First-principles data

When CdGa4As4Se (R3m) is calculated with DD-RSH-CAM with spin-orbit coupling, the theoretical DD-RSH-CAM Eg(min. direct) − Eg(fundamental) is 0.00 eV.

When CsCl-type iron rhodium (111) is calculated with r2SCAN, the surface energy is 2.40 J/m^2.

When chalcopyrite BeSnP2 (001) is calculated with r2SCAN, the surface energy is 1.05 J/m^2.

We ran r2SCAN on orthorhombic Ir-Zn compound Ir3Zn5 (100) (Cmmm) and found that its work function is 4.14 eV.

We ran r2SCAN on rhombohedral Li-Y-Cu compound Li3YCu8 (R3m) and found that its volume is 14.1 A^3/atom.

We ran r2SCAN+rVV10 on the (21-31) surface of Rb4BaI6 (R-3c) (remark: perhaps lowered by a distortion) and found that its surface energy is 0.21 J/m^2.

In experiments on Bi2Al4O9 (Pbam), the volume is 11.87 Å³/atom (diffraction). We ran r2SCAN on mullite-type Bi2Al4O9 and found that its volume is 11.9 A^3/atom.

We ran r2SCAN on Sc7Hg2Te2 (Imm2) (remark: the magnetic order is undecided) and found that its net magnetization is 0.20 μ_B/atom.